DFT results

## monoclinic SbBN2 in P2_1/m, no. 11
HSE06+D3(BJ) results
calculated band gap: 0.00 eV

## β-As2Te3 in R-3m, no. 166, +2.25% (0001) biaxial strain
HSE06+D3 results
calculated band gap: 0.25 eV
experiment: unstrained As2Te3 (C2/m): band gap 1.0 eV (298 K)

## hexagonal BaNbB4 in P6/mmm, no. 191
DFT (r2SCAN) results
calculated band gap: 0.00 eV

## orthorhombic In3Se in Imm2, no. 44
vdW-DF3-opt2 results
calculated band gap: 0.00 eV

## monoclinic PbN3Br in P2_1/m, no. 11, cell parameters taken from PbN3Cl
r²SCANh results
calculated band gap: 3.72 eV

## monoclinic Sr2CdGeN in P2_1/m, no. 11, (001) in-plane biaxial strain of -3%, no out-of-plane cell relaxation
DFT (LDA) results
calculated band gap: 0.00 eV

## orthorhombic ZrSPo in Pnma, no. 62, ε_[100] = +1%, uniaxial
rVV10 results
calculated band gap: 0.00 eV

## triclinic Y2Au2ZnHg2 in P-1, no. 2
DFT (r2SCAN) results
calculated band gap: 0.00 eV

## tetragonal MoIr3Al2 in P4/mmm, no. 123
PBEsol+DMFT results
calculated band gap: 0.00 eV

## Ni2PtAl3 in P3m1, -0.5% biaxial strain in the (10-10) plane
rVV10 results
calculated band gap: 0.00 eV

## tetragonal CaPt2GaSn in P4/nmm, no. 129
DFT (r2SCAN) results
calculated band gap: 0.00 eV

## tetragonal Cu4O3 in I4_1/amd, no. 141, -0.8% (110) biaxial strain
DFT (PBEsol) results
calculated band gap: 0.00 eV
experiment: Cu4O3 (I41/amd): band gap 1.34 eV (film, UV-visible transmission)

## monoclinic NiAl2 in C2/m, no. 12, -0.75% (100) biaxial strain
DFT (r2SCAN) results
calculated band gap: 0.00 eV

## double perovskite Ba2ZnMoO6
HSE12s results
calculated band gap: 3.96 eV

## Mg2Mn2S3Se in R3m, on the lattice of Mg2Cd2S3Se
rSCAN results
calculated band gap: 1.42 eV

## tetragonal YNbO4 in P-4m2, no. 115
hybrid DFT (HSE06) results
calculated band gap: 3.15 eV
experiment: YNbO4 (monoclinic fergusonite, C2/c): band gap 4.55 eV (powder, UV-vis diffuse reflectance)

## trigonal Ca2MgS3 in P-3m1, no. 164
DD-PBE0 results
calculated band gap: 3.74 eV

## orthorhombic ordered TiCl1.5Br1.5 in Amm2, no. 38, +3% (010) biaxial strain
rSCAN results
calculated band gap: 0.44 eV

## RuCo4Cu3 in Pmmm
DFT (PBEsol) results
calculated band gap: 0.00 eV

## cubic AlPd3 in Pm-3m, no. 221
TM results
calculated band gap: 0.00 eV

## KScIn2Br6 in R3, at 6 GPa
hybrid DFT (HSE06) results
calculated band gap: 2.97 eV

## tetragonal LuMn2Sn2 in I4/mmm, no. 139, cell parameters taken from LuMn2Ge2
DFT (r2SCAN) results
calculated band gap: 0.00 eV

## orthorhombic Mn3FeCo2Ni6 in Pmm2, no. 25, (001) in-plane biaxial strain of +2%, no out-of-plane cell relaxation
hybrid DFT (HSE06) results
calculated band gap: 0.00 eV

## monoclinic NaScAs2O7 in C2, no. 5
GLLB-SC results
calculated band gap: 6.97 eV

## L12 TiPd3 in Pm-3m, -1% biaxial strain in the (111) plane
hybrid DFT (HSE06) results
calculated band gap: 0.00 eV

## trigonal TiSn3SSe7 in P3m1, no. 156
LAK results
calculated band gap: 0.50 eV

## ZnMoN2 in P-6m2
hybrid DFT (HSE06) results
calculated band gap: 0.00 eV

## rhombohedral Cu2Cr3TaS8 in R-3m, no. 166
PBEsol+DMFT results
remark: not the ground state
calculated band gap: 0.26 eV

## monoclinic Cs2H2Te in C2/c, no. 15, (010) in-plane biaxial strain of +2%, no out-of-plane cell relaxation
DD-r²SCANH results
calculated band gap: 4.63 eV

## rhombohedral P in R-3m, no. 166
r²SCAN+D3(BJ) results
calculated band gap: 2.59 eV
experiment: P (black phosphorus): band gap 0.3 eV (multilayer)

## HfZrSi2 in P4/mmm, +1% uniaxial strain along [100]
DFT (PBEsol) results
calculated band gap: 0.00 eV

## monoclinic Li2CrBr4 in C2/m, no. 12, +1.6% (010) biaxial strain
Hartree-Fock results
calculated band gap: 12.47 eV